With r2SCAN+rVV10, we obtain for NbCo$_{4}$Cu (space group F$\bar{4}$3m) a density of states within about 0.4 eV of the Fermi level of 0.965 states/eV per atom, a spin polarisation near the Fermi level of -48.67 % and a largest spin moment on one atom of 1.661 μB. Calculations on a neutral Bi vacancy in Cu3BiO4 (space group Pm-3n) (32-atom cell) with HISS yield a density of states within about 0.4 eV of the Fermi level of 0.358 states/eV per atom. Calculations on the (10-11) surface of hexagonal diamond Si (space group P63/mmc) (10.3 Å film, hydrogen-capped) with r2SCAN yield an ionization energy of 4.75 eV. With r2SCAN, we obtain for the neutral $\mathrm{V_{N}}$ defect (site 3 of 3) in Sc$_{6}$N$_{5}$ (space group C2/m) (33-atom supercell) a mean outward shift of the defect site's first shell of neighbours of 0.075 Å and a largest shift of a host atom of 0.083 Å. With r2SCAN+rVV10, we obtain for a neutral O vacancy (site 1 of 2) in Sc2PbZrO6 (space group R3) (30-atom cell, from the pure elements) a formation energy of 6.48 eV. Calculations on the $\mathrm{Au_{Co}}$ defect (next to 4 Co and 4 Ir) in IrCo$_{2}$Ga (space group F$\bar{4}$3m) (1 in every 16 substituted) with PET-OMat-S (machine-learned potential) yield a substitution energy of 0.87 eV. Calculations on Ti substituting for Ta in TaCu3Zn2 (space group P4/mmm) (1 in 4) with PBEsol yield a density of states within about 0.4 eV of the Fermi level of 0.449 states/eV per atom. With mBEEF, we obtain for a neutral Ag-on-Ca antisite in CaYAgCu (space group F-43m) (32-atom cell, from the pure elements) (remark: doubtful: it includes the strain energy of another functional's geometry) a formation energy of 0.56 eV. With PBEsol, we obtain for Sc$_{3}$Ru$_{2}$Ga (space group P4/mmm) a formation energy of -0.62 eV per atom. With r2SCAN, we obtain for the (1 1 0) surface plane of CaF2-type FeSi$_{2}$ (9.4 Å thick) a work function of 4.82 eV. In experiments on FeSi2 (Cmce), the work function is 4.7 eV (film, ultraviolet photoelectron spectroscopy). Calculations on double perovskite Ba$_{2}$NiMoO$_{6}$ (space group Fm$\bar{3}$m) with r2SCAN+rVV10 yield a shear modulus (Hill average) of 80.14 GPa, a Young's modulus (Hill average) of 204.3 GPa, an elastic constant C11 of 234.0 GPa, an elastic constant C12 of 109.5 GPa, an elastic constant C44 of 94.88 GPa and a largest spin moment on one atom of 1.684 μB. Experimentally, Ba2NiMoO6 (Fm-3m) has an ordered moment of 2.04 μB (for Ni, neutron powder diffraction). Calculations on Mo substituting for Ta in TaNb2Al (space group P4/mmm) (1 in 8) with r2SCAN yield a lattice constant a of 3.385 Å, a lattice constant c of 6.057 Å, a mean distance from the doped site to its 14 nearest neighbours of 3.013 Å and a change in volume per atom of -0.418 %. With PBEsol, we obtain for the $\mathrm{Sr_{Ca}}$ defect in CaIr$_{2}$Sn$_{2}$ (space group Cmme) (1 in every 6 substituted) a substitution energy of -0.07 eV. With HSE06, we obtain for Ti$_{4}$IrCu (space group P4/mmm) a density of states within about 0.2 eV of the Fermi level of 0.382 states/eV per atom. Calculations on Ti$_{2}$GaC (space group R$\bar{3}$m) with r2SCAN yield a density of states within about 0.2 eV of the Fermi level of 0.314 states/eV per atom and a mean Fermi velocity of 4.697 10⁵ m/s. Calculations on the neutral $\mathrm{Na_{i}}$ defect in elpasolite Rb$_{2}$NaVF$_{6}$ (vs. pure elements, 30 atoms/cell) with r2SCAN (remark: doubtful: it includes the strain energy of another functional's geometry) yield a formation energy of -0.12 eV. Calculations on PoSbI (space group C2/m) with LDA yield a computed widest gap near the Fermi level of 0.265 eV and a computed gap between filled and empty levels of 0.265 eV. With HISS, we obtain for a (110) film of MgMnRhPt (about 9 Å thick, with Cd for the outermost Mg) a work function of 4.39 eV. With LDA, we obtain for Ta$_{3}$Ir (space group Pm$\bar{3}$n) (remark: doubtful: it includes the strain energy of another functional's geometry) a formation energy of -0.46 eV per atom. With HSE06, we obtain for the (0001) surface plane of RhCo$_{3}$ (space group P6$_{3}$/mmc) (8.1 Å thick) (remark: doubtful: the cells may be in different spin or electronic states, so their differences needn't come from the stated change) a density of states within about 0.2 eV of the Fermi level of 0.312 states/eV per atom, a spin polarisation near the Fermi level of -27.08 % and a largest spin moment on one atom of 2.265 μB. With MACE-MPA-0 (machine-learned potential), we obtain for Ru$_{2}$Ni$_{3}$Al$_{2}$Si$_{3}$ (space group Amm2) a volume of 12.0 Å³ per atom. Calculations on ordered PtS$_{0.75}$Se$_{1.25}$ (space group Pm) with rVV10 yield a formation energy of -0.39 eV per atom. Calculations on the $\mathrm{In_{Zn}}$ defect in BaZn$_{2}$O$_{3}$ (space group Immm) (dopant: In, 10%) with HSE06 yield a computed widest gap near the Fermi level of 2.666 eV and a computed gap between filled and empty levels of 0.000 eV. Calculations on RuCo2GeSi2 (space group P4mm) with r2SCAN (remark: doubtful) yield a bulk modulus of 223 GPa.